DFT results

Compound; Symmetry; measured; Theory; Result
B2 IrAl; Pm-3m; -; r2SCAN+rVV10; V/N 13.3 Å³/atom
Ba₃In₂O₅Cl₂; I4/mmm, No. 139; volume = 18.64 Å³/atom (diffraction); r2SCAN meta-GGA; V/N 18.9 Å³/atom
LuAgTe2; P2/m; -; r2SCAN+rVV10; E_form -0.97 eV/atom
F–Si–O–Si(O)(O)–H surface dimer (strain ε = −1%); -; -; Quantum ESPRESSO (PBE, equivalent core); "oxygen 1s binding-energy shift ΔE_B 0.15 eV; 2p core-level shift (CLS) of the left silicon atom 2.25 eV"
Pr₃ZnPO₄; P3̄m1, No. 164; -; r2SCAN meta-GGA; V/N 16.9 Å³/atom
ZnBe₃Te₄; P3m1, No. 156; -; HSE06 hybrid DFT; calculated band-gap energy 2.59 eV
TiN: the TiN(001) surface with 3 O added, structure 4e5e37; -; -; our DFT code (PBEsol); E − E_initial -1.29 eV
(001)-oriented HfPdPb surface; P4/nmm, No. 129; -; r2SCAN+rVV10; work function 4.68 eV